Calculated properties

DFT (r2SCAN) gives Mg4MnCd3S4Te4 (Cm) a volume of 28 A^3/atom. Experiment gives NiMoO4 (C2/m) an ordered moment of 1.62 μB (for Ni, 1.5 K, neutron powder diffraction). DFT (r2SCAN) predicts that wolframite-type NiMoO4 (parallel spins) has a maximum spin magnetic moment on a single atom of 1.585 μB. DFT (r2SCAN) predicts that Nb2CoAl3 (R-3m, no. 166) has a bulk modulus of 173 GPa. In the lab, unstrained Ir (Fm-3m) shows a volume of 14.15 Å³/atom (diffraction). DFT-PBEsol gives fcc Ir (Fm-3m) (+3% biaxial strain in the (110) plane) a volume of 15 A^3/atom. MACE-MPA-0 (machine-learned potential) gives HfGeO4 (Cmmm, no. 65) a polycrystalline shear modulus in the Voigt-Reuss-Hill approximation of 104.3 GPa, a VRH Young's modulus of 265.4 GPa, a Poisson's ratio νH in the Hill approximation of 0.273, a speed of sound (longitudinal, polycrystalline) of 6.545 km s⁻¹, a S-wave velocity of the polycrystalline material of 3.659 km s⁻¹ and a θD from the mean sound velocity of 542.0 K. DFT-PBEsol gives MgCdHg2S4 (P3m1, no. 156) (remark: doubtful: the gap is so narrow that the bands may be inverted) an electron effective mass of 0.06 m_0. DFT (r2SCAN) predicts that Cs2SnClBr5 (I4mm, no. 107) has a calculated lowest direct band-gap energy E_dir of 1.906 eV. DFT-PBEsol gives Pb3Cd3S2Se4 (P-3m1, no. 164) a frequency of the lowest Γ-point optical mode (negative values denote imaginary frequencies) of 32.53 cm-1. PET-OMat-S (machine-learned potential) predicts that NiCu (P3m1) (at 4 GPa) has a volume of 11 A^3/atom. hybrid DFT (HSE06) predicts that HfOSe (P4/nmm) (-2.25% biaxial strain in the (110) plane) has a volume of 14 A^3/atom. DFT-PBEsol predicts that MgSn2Se3 (C2/m, no. 12) (C2/m atomic arrangement) (remark: doubtful: the gap is so narrow that the bands may be inverted) has an electron effective mass of 0.21 m_0. DFT-PBEsol gives LiIn3As2S2 (P-4m2, no. 115) a volume of 25 A^3/atom. hybrid DFT (HSE06) gives InSiGe2C3N (Pm, no. 6) a volume of 12 A^3/atom. In the lab, CF4 (C2/c) shows a volume of 13.32 Å³/atom (diffraction). DFT (LDA) predicts that alpha-CF4 has a volume of 11 A^3/atom. DFT (r2SCAN) gives La2NiSn (Pnma, no. 62) (remark: doubtful: it includes the strain energy of another functional's geometry) a formation energy per atom of -0.7 eV per atom. DFT (LDA) predicts that PtMo2Se2Te4 (P-6m2) (-2% biaxial strain in the (0001) plane) has a density of states within about 0.2 eV of the Fermi energy of 0.379 states/eV per atom.